Computed values

TiTaFeNi intermetallic [F-43m, cubic]
functional: MACE-MPA-0 (machine-learned potential)
incompressibility: 174 GPa

BaMoCl6 [R-3]
functional: DFT (LDA)
remark: doubtful: it includes the strain energy of another functional's geometry
formation energy from the elements: -1.65 eV per atom

NbPt3 [Pmmn], -1% biaxial strain in the (100) plane
functional: DFT (r2SCAN)
calculated band gap: 0.00 eV

SrLaAsSe [P21/m, monoclinic]
functional: hybrid DFT (HSE06)
relative energy vs. R3m ordering: 0.493 meV/atom

AuCu3Sn4 [P-3m1], +0.5% uniaxial strain along [11-20]
functional: PET-MAD-S 1.6 (machine-learned potential)
volume: 19.7 Å^3/atom

FeGaAl intermetallic [Pmmm, orthorhombic]
functional: DFT (LDA)
volume: 14.3 Å^3/atom

Pt3TeSe3S2 [Cm, monoclinic], (010) in-plane biaxial strain of -3%
functional: DFT (r2SCAN)
density of electronic states g(E) within roughly 0.2 eV on either side of the Fermi level: 0.180 states/eV per atom

Pt3ZrTeSe7 [P3m1, trigonal], -1.5% uniaxial strain parallel to [11-20]
functional: rev-vdW-DF2
volume: 22.4 Å^3/atom

V10Ru intermetallic [C2/m, monoclinic], (001) in-plane biaxial strain of -2%
functional: DFT (r2SCAN)
density of electronic states g(E) within roughly 0.4 eV on either side of the Fermi level: 1.252 states/eV per atom
ΔE vs. the undeformed cell: 5.871 meV/atom
direction-averaged in-plane stress σip (positive for tension): -3.599 GPa

sodium niobium vanadium sulfide (Na2NbVS4) [P-6m2, hexagonal]
functional: SevenNet-0 (machine-learned potential)
remark: without LO-TO splitting
highest phonon wavenumber at q = 0 (without LO–TO splitting): 388 1/cm

Pt5Rh3 intermetallic [R-3m, rhombohedral]
functional: DFT-PBEsol
volume: 14.5 Å^3/atom

Yb2O2Se [P-3m1, trigonal], pressure: 3 GPa
functional: hybrid DFT (HSE06)
cell parameter a: 3.705 Å
cell parameter along the c axis: 6.621 Å
density: 9.641 g/cm^3
average nearest-neighbor distance ⟨dNN⟩: 2.343 Å
average distance from the Se site to its 6 nearest neighbors: 2.883 Å
experimental value: Yb2O2Se (P-3m1) at ambient pressure: a = 3.761, c = 6.697 Å (diffraction)

CsRbNbCl4Br2 [I-4m2, tetragonal], +1.5% uniaxial strain parallel to [001]
functional: DFT (r2SCAN)
cell parameter a: 7.338 Å
cell parameter along the c axis: 10.52 Å
density: 3.592 g/cm^3
average nearest-neighbor distance ⟨dNN⟩: 2.732 Å
smallest first-neighbour distance of cesium: 3.669 Å
first-shell Cs bond distance (max.): 3.699 Å

MnFeHfSn2 [I-4m2]
functional: DFT-PBEsol
elastic stiffness constant C13: 90.51 GPa
elastic stiffness constant C33: 162.9 GPa
elastic stiffness constant C44: 43.87 GPa

tantalum nickel boride (TaNi2B4) [Immm, orthorhombic]
functional: hybrid DFT (HSE06)
volume: 8.5 Å^3/atom

Hg2Zn2S3Te [R3m, rhombohedral], (11-20) in-plane biaxial strain of +0.5%
functional: DFT (r2SCAN)
ΔE vs. the undeformed cell: 0.242 meV/atom
direction-averaged in-plane stress σip (positive for tension): 0.410 GPa